With PBEsol, we obtain for the (010) surface of InGa2P2As (Cm) (6.0 Å film) a calculated VBM–CBM gap of 0.4 eV. Calculations on Ge substituting for Si (site 3 of 4) in LaPtInSi2 (Pmm2) (12.5% Ge) with PBE yield an a of 4.438 Å, a cell length b of 4.494 Å, a c-axis lattice parameter of 10.45 Å, a ⟨d⟩ from the doped site to its 5 NNs of 2.685 Å and a volumetric strain based on volume per atom of 0.944 %. In the lab, bulk Al2O3 (α, R-3c) shows a band gap of 8.8 eV (direct). Calculations on the (11-20) surface of Al2O3 (R3m, No. 160) (9.0 Å film) with HSE06@PBE yield a calculated VBM–CBM gap of 5.1 eV. With LDA, we obtain for a freestanding sheet of TiPS3 (R-3, No. 148) (1 layer) (remark: doubtful) a net spin moment of 0.0 μ_B/atom. With r2SCAN, we obtain for CuAu-I ordered In0.5Ga0.5As an a of 4.152 Å and a c-axis lattice parameter of 5.923 Å. Calculations on the (0001) surface of ilmenite-type MgSnO3 (R-3, No. 148) (18.6 Å film) with LDA yield a mean nearest-neighbour distance of 2.002 Å, a distance between the top and bottom atomic planes of the slab of 16.86 Å and a minimum interatomic distance of 1.883 Å. With PBE, we obtain for the (0 1 0) surface of In5GaAs6 (Cm, No. 8) (6.5 Å film) a calculated minimum direct band gap of 0.765 eV. Calculations on the (1 1 0) surface of ScGa (Pm-3m, No. 221) (9.5 Å film) with PBE yield a N(E) within ~0.2 eV of E_F of 0.794 states/eV per atom. With PBE, we obtain for PdAu2Ag2Sb (P-4m2, No. 115) a N(E) within ~0.4 eV of E_F of 0.397 states/eV per atom. Experiment gives undoped CdCl2 (R-3m) a band gap of 6.4 eV (single crystal, near-normal-incidence reflectance). With HSE06@PBE, we obtain for Cd-site Zn in CdCl2 (C2/m, No. 12) (1 in 12) a calculated maximum bandgap in the neighbourhood of the Fermi energy of 4.789 eV and a calculated electronic gap between occupied and empty levels of 4.789 eV. Calculations on the (001) surface of RuNiSi2 (P21) (4.6 Å film) with PBEsol yield a mean nearest-neighbour distance of 2.353 Å, a distance between the top and bottom atomic planes of the slab of 2.954 Å and a minimum interatomic distance of 2.315 Å. With PBEsol, we obtain for a (001) film of CoP (about 11 Å thick, with As for the outermost P) a N(E) within ~0.2 eV of E_F of 0.455 states/eV per atom. Calculations on a freestanding sheet of beta-GaTe (1 layer) with PET-OMat-S (machine-learned potential) (remark: doubtful: it includes the strain energy of another functional's geometry) yield a ΔE_f of -0.4 eV per atom. Calculations on the (11-20) surface of AuAg (P-6m2) (5.7 Å film) with PBEsol (remark: doubtful) yield a N(E) within ~0.2 eV of E_F of 0.363 states/eV per atom. Calculations on SnGeSTe (Cm) with BLYP yield a hole effective mass m_h* harmonically averaged over directions of 0.160 m0. Calculations on a neutral S interstitial in MgCdS2 (P3m1) (36-atom cell) with HSE06@PBE yield a calculated maximum bandgap in the neighbourhood of the Fermi energy of 2.870 eV and a calculated electronic gap between occupied and empty levels of 2.870 eV. With PBEsol, we obtain for Hf2Zr2TiN5 (Immm) a cell volume per atom of 11 A^3/atom. Calculations on the (010) surface of GaAl2PAs2 (Imm2) (12.0 Å film) with PBE+SOC yield an ionization potential (IP) of 5.2 eV. With GW (G0W0@PBEsol), we obtain for YAlN2 (P4/mmm, No. 123) a calculated VBM–CBM gap of 0.9 eV. With r2SCAN, we obtain for the (11-20) surface of ordered GaP0.2As0.8 (R3m, No. 160) (4.0 Å film) (remark: doubtful: it includes the strain energy of another functional's geometry) a surface energy γ of 0.6 J m⁻². Calculations on Cr4MnVO8 (F-43m, No. 216) with TPSS (remark: not the ground state; doubtful: it includes the strain energy of another functional's geometry) yield a ΔH_mix relative to Cr2VO4 (Fd-3m) and Cr2MnO4 (Fd-3m) of 135.2 meV per atom. Calculations on a freestanding sheet of beta-InSe (P6_3/mmc, No. 194) (3 layers) with PBE+D3(BJ) yield a cleavage energy E_cl of 0.3 J m⁻². Calculations on a neutral vacancy on the Zr sublattice in ordered Zr0.5Ti0.5Si2 (Amm2, No. 38) (30-atom cell) with r2SCAN yield a N(E) within ~0.4 eV of E_F of 0.256 states/eV per atom. Calculations on a freestanding sheet of ScSnSbTe4 (R3m, No. 160) (1 layer) with HSEsol (remark: doubtful) yield an ionization potential (IP) of 4.6 eV.